When MnBi2 [Pnnm] is calculated with r²SCAN (remark: not the ground state), the density of states within about 0.2 eV of the Fermi level is 0.419 states/eV per atom, the spin polarisation near the Fermi level is 1.63 % and the largest spin moment on one atom is 3.613 μB. When orthorhombic Ga1 In1 S3 [Cmc2_1, #36] is calculated with HSE06+D3(BJ), the calculated band gap is 2.86 eV. Measurements on Ga1 In1 S3 (P61) find a band gap of 2.73 eV (imaging spectroscopic ellipsometry). We ran MS-PBEl on HfTiWSi6 [P2] and found that its density of states within about 0.2 eV of the Fermi level is 0.244 states/eV per atom. We ran HSE on monoclinic Au1 In2 Pd1 [Pm, #6] and found that its energy of formation is -0.42 eV/atom. When orthorhombic B1 Co1 [Pnma, #62] (+3% (010) biaxial strain) is calculated with r²SCAN, the lowest optical phonon at the zone centre (negative if imaginary) is 173.5 cm⁻¹. When orthorhombic Hf1 N1 Sc2 [Immm, #71] (-2.4% (001) biaxial strain) is calculated with GGA-PBEsol, the density of states within about 0.2 eV of the Fermi level is 0.774 states/eV per atom, the mean Fermi velocity is 3.017 10⁵ m/s, the energy relative to the unstrained cell is 18.94 meV/atom and the mean in-plane stress, positive in tension is -7.510 GPa. When BaAl2O4 [P6322] (+3% uniaxial strain along [0001], other dimensions held) is calculated with HSE, the calculated band gap is 5.56 eV. Measurements on unstrained BaAl2O4 (P63) find a band gap of 5.8 eV (approximate). When orthorhombic B1 In2 N2 P1 [Imm2, #44] is calculated with GGA-PBEsol, the volume is 14.1 Å³/atom. We ran HSE12 on HRhSe2 [Pmn21] and found that its calculated smallest direct gap is 1.249 eV. When trigonal Ge1 Si4 Sn1 [P3m1, #156] (+1.6% strain along the [0001] axis, no transverse cell relaxation) is calculated with SCAN+rVV10, the calculated band gap is 0.00 eV. We ran r²SCAN on orthorhombic Al1 In1 Mg1 Sc1 [Pmmm, #47] and found that its energy of formation is -0.40 eV/atom. When monoclinic Ag3 Br5 Na2 [C2/m, #12] is calculated with MACE-MPA-0 (machine-learned potential), the shear modulus (Hill average) is 9.46 GPa, the Young's modulus (Hill average) is 25.58 GPa, the Poisson's ratio (Hill average) is 0.352, the longitudinal speed of sound in a polycrystal is 2.910 km/s, the transverse speed of sound in a polycrystal is 1.389 km/s and the elastic Debye temperature is 156.9 K. When CsKAgSb [P21/m] (-3.6% biaxial strain in the (001) plane, other dimensions held) is calculated with HSE, the calculated smallest direct gap is 1.653 eV, the energy relative to the unstrained cell is 11.76 meV/atom and the mean in-plane stress, positive in tension is -1.486 GPa. When Zn3WN4 [I-42m] is calculated with HSE, the calculated smallest direct gap is 3.480 eV. We ran mBEEF on orthorhombic Cu1 Mo3 [Cmmm, #65] (remark: doubtful: it includes the strain energy of another functional's geometry) and found that its energy of formation is 0.16 eV/atom. When BaCa3Pd [Pm-3m] is calculated with r²SCAN, the volume is 38.9 Å³/atom. We ran AM05 on stannite CuZn2GaS4 and found that its volume is 18.9 Å³/atom. In the lab, it shows a volume of 19.03 Å³/atom (299 K, diffraction). We ran r²SCANh on tetragonal Al2 B1 P3 [I-4m2, #119] (applied [001]–[110] shear of +2.25%) and found that its calculated band gap is 1.69 eV. We ran M08-HX on triclinic Al2 Mn1 S2 Se2 [P1, #1] and found that its net moment is 0.71 μB/atom. We ran HSE on orthorhombic ordered CsSnCl2.5I0.5 [Amm2, #38] and found that its volume is 38.5 Å³/atom. When orthorhombic Mo2 Si6 W1 [C222, #21] is calculated with PET-MAD-S 1.6 (machine-learned potential), the energy of formation is -0.36 eV/atom. We ran r²SCAN on KCdSbCl6 [P312] (-3% biaxial strain in the (0001) plane) and found that its energy relative to the unstrained cell is 5.770 meV/atom and its mean in-plane stress, positive in tension is -0.974 GPa. When CuGeSbTe [R3m] (on the lattice of CuGeAsTe) is calculated with HSE, the density of states within about 0.2 eV of the Fermi level is 0.085 states/eV per atom. When β-HgS (+1% axial strain in the [001] direction) is calculated with Stillinger-Weber (force field), the volume is 25.2 Å³/atom. In experiments on unstrained HgS (F-43m), the volume is 25.05 Å³/atom (diffraction).